Calculated properties

MgTaN2 in I41/amd
functional: r²SCAN
elastic shear modulus: 192 GPa
Young's modulus of elasticity: 464 GPa

Sc7As4Te3 in R-3m, (10-11) face
functional: GGA-PBEsol
surface energy γ: 1.03 J/m^2

NbVB2 in Amm2
functional: phonons alone in r²SCAN, at 300 K
electron mean free path λ at 300 K (r2SCAN): 13.1 nm

Ag2MnO3 in P41212
functional: r²SCAN+U
magnetic moment: 0.50 μB/atom

TiNi4H in Cmmm
functional: r²SCAN
magnetic moment: 0.00 μB/atom

scandium oxide in R-3c, temperature: 900, bands: hse06, carriers: electrons, doping: 19
functional: r²SCAN's bands fitted to HSE06's (with spin-orbit coupling)
band-gap energy of the bands employed, from HSE06 with spin-orbit coupling (SOC): 6.02 eV

scandium monotelluride in P4/nmm, spin-orbit: if heavy
functional: Eliashberg theory (on r²SCAN's linear response, with PBEsol's spin-orbit correction)
ξ_clean (r²SCAN, incl. spin-orbit coupling correction, if any): 107 nm
r2SCAN λ⟨ω²⟩ with spin-orbit correction where applied: 125 meV²

MoSiN4 in P-6m2
functional: r²SCAN
magnetic moment: 0.00 μB/atom

LiCa2Ni3H9 in P-3m1
functional: GGA-PBEsol
crystallographic density Dx: 3.82 g/cc
energy relative to competing phases: -8 meV per atom
DOS at the Fermi level: 0.17 per eV per atom

Na2TaNbO4 in P-3m1
functional: Slack's formula on r²SCAN's elastic constants
lattice thermal conductivity estimated with the Slack equation at 300 K: 19.6 W/(m·K)

SrMgMo3O8 in P63mc, (0001) face
functional: r²SCAN+U
remark: may be polar
surface energy γ: 0.76 J/m^2

TiTaO4 in I-4m2, (102) face
functional: GGA-PBEsol
surface energy γ: 0.99 J/m^2

YMnCo4 in I-4m2
functional: GGA-PBEsol
remark: relaxed again into space group F-43m
phonon contribution to the resistivity at T = 300 K along the best-conducting axis: 20.85 μΩ-cm
average current spin polarisation with electron–phonon scattering alone: 77 %
absolute value of the average spin polarisation of the phonon-limited current: 77 %
maximum current spin polarization in any direction (electron–phonon scattering only): 77 %

Nb2AlB6 in P6/mmm
functional: r²SCAN
atomic volume: 9.0 Å3/atom

calcium pyrovanadate in P-1
functional: DD-r²SCANH
computed energy gap: 5.74 eV
measured: band gap = 2.67 eV (powder, UV-visible absorption edge)

PtSc6N4 in I4/mmm
functional: phonons alone in r²SCAN, at 300 K
electron mean free path λ at 300 K (r2SCAN): 7.7 nm

PbSe3 in P21/m
functional: a photodiode's simulation (drift-diffusion, with HSE06's gap and carriers and r²SCAN+rVV10's spectrum)
photodiode cut-off frequency: 8.02 GHz
efficiency-bandwidth product: 8.02 GHz
saturation photocurrent density: 631.8 A/cm²
quantum efficiency η at λ = 980 nm: 100 %

Ca3Al2Sb4 in Pnnm, (100) face
functional: r²SCAN
surface energy γ: 0.50 J/m^2

diiridium phosphide in Fm-3m, (100) face
functional: GGA-PBEsol
work function Φ: 5.17 eV

InTi3N2 in P63/mmc, spin-orbit: if heavy
functional: r²SCAN with the coupling to phonons
Sommerfeld constant from r2SCAN with any spin-orbit coupling correction included: 13.22 mJ/(mol K²)

LaInN2 in R-3m
functional: HSE06
computed minimum vertical gap between the valence and conduction bands: 2.68 eV

Ta2WCN2 in Amm2
functional: r²SCAN
magnetic moment: 0.00 μB/atom

YFe2B2 in I4/mmm
functional: r²SCAN
remark: the magnetic order is undecided
magnetic moment: 0.59 μB/atom

Pa3C in Immm
functional: rev-vdW-DF2
formation enthalpy: -0.17 eV per atom